According to PBEsol, Ga4PAs2Sb (R3m) has an elastic constant C44 of 35.34 GPa, a Poisson's ratio (Hill average) of 0.256, a Vickers hardness (empirical estimate) of 5.784 GPa, a longitudinal speed of sound in a polycrystal of 4.761 km/s, a transverse speed of sound in a polycrystal of 2.727 km/s and an elastic Debye temperature of 315.2 K.

At the r2SCAN+D3(BJ)-ATM level, monoclinic magnesium molybdate (P21/c) shows a formation energy of -2.40 eV per atom. Experimentally, MgMoO4 (monoclinic, C2/m) has a formation enthalpy of -1400.4 kJ/mol (298 K).

According to LDA, rhombohedral ZnCo4Zr3 (R-3m) has a density of states within about 0.2 eV of the Fermi level of 0.852 states/eV per atom, a spin polarisation near the Fermi level of 2.45 % and a largest spin moment on one atom of 0.487 μB.

At the MACE-MPA-0+D3(BJ) (machine-learned potential) level, monoclinic indium(III) sulfide (C2/m) shows a volume of 26.7 Å³ per atom. When In2S3 (R-3c) is measured, the volume is 21.83 Å³/atom (diffraction).

At the r²SCAN level, tetragonal SnSrN2 (I-42d) shows a lowest optical phonon at the zone centre (negative if imaginary) of 112.2 cm⁻¹.

At the HSE06 level, monoclinic InMgAgS3 (Cm) shows a calculated smallest direct gap of 1.807 eV.

At the PBEsol level, tetragonal AlIn4Sb5 (I-4) (remark: without LO-TO splitting) shows a highest zone-center phonon frequency of 291 cm⁻¹.

According to LDA, hexagonal Al3InSe4 (P63mc) (pressure: 1.5 GPa) has a volume of 23.8 Å³ per atom.

At the TM level, orthorhombic GaAlBaPo4 (I222) shows a calculated band gap of 0.29 eV.

At the HISS level, monoclinic ZnHg3S3Te (Pm) shows a volume of 26.0 Å³ per atom.

According to r²SCAN, monoclinic AlGaSc2N4 (P2/m) (uniaxial strain ∥ [100]: +1%) has a longest distance from Sc to its first shell of neighbours of 2.255 Å and a mean transverse strain of -0.231 %.

At the MS-PBEl level, Ga3NAs2 (P3m1) shows a volume of 19.2 Å³ per atom.

At the LDA level, tetragonal ZnCoRe2 (P4mm) (keeping the Mn2CoZn lattice) shows a density of states within about 0.2 eV of the Fermi level of 0.888 states/eV per atom and a mean Fermi velocity of 2.502 10⁵ m/s.

According to PBEsol, hexagonal SnTiScN (P63mc) has a lowest optical phonon at the zone centre (negative if imaginary) of 66.68 cm⁻¹, a resistivity from phonons at 300 K (in the basal plane) of 13.67 μΩ cm, a resistivity from phonons at 300 K (along c) of 45.76 μΩ cm, an electron-phonon coupling constant λ of 0.324 and an electrons' mean free path at 300 K of 7.652 nm.

At the WC level, tetragonal Bi2SnCd (I-42d) shows a density of states within about 0.4 eV of the Fermi level of 0.172 states/eV per atom.

At the HSE06 level, orthorhombic TaLuN2O (Pmc21) shows a mean electron effective mass of 0.61 electron masses.

At the r²SCAN level, rhombohedral V2Se3 (R-3c) (remark: not the ground state; doubtful) shows a volume of 18.5 Å³ per atom.

According to PBEsol, tetragonal Al2TiHf (P4/mmm) has a lowest optical phonon at the zone centre (negative if imaginary) of 210.4 cm⁻¹.

According to PBEsol, RhPt2Zn4 (I4/mmm) has a bulk modulus of 164 GPa.

According to r²SCAN, orthorhombic silicon dioxide (Ibam) (uniaxial strain ∥ [100]: -1.2%) has a longest distance from O to its first shell of neighbours of 1.623 Å and a mean transverse strain of -0.053 %.

At the MVS level, monoclinic Zn2HgCdMg2Te6 (P2) shows a hole mass (harmonic mean over directions) of 0.451 m_e.

At the r2SCAN-L level, tetragonal W2SiP (P4mm) shows a volume of 14.1 Å³ per atom.

At the PBEsol level, trigonal platinum ditelluride (P-3m1) shows a lowest optical phonon at the zone centre (negative if imaginary) of 105.6 cm⁻¹.

According to CHGNet 0.3.0 (machine-learned potential), rhombohedral In4HgSb4S (R3m) (uniaxial strain ∥ [1-100]: -1%) has a volume of 34.3 Å³ per atom.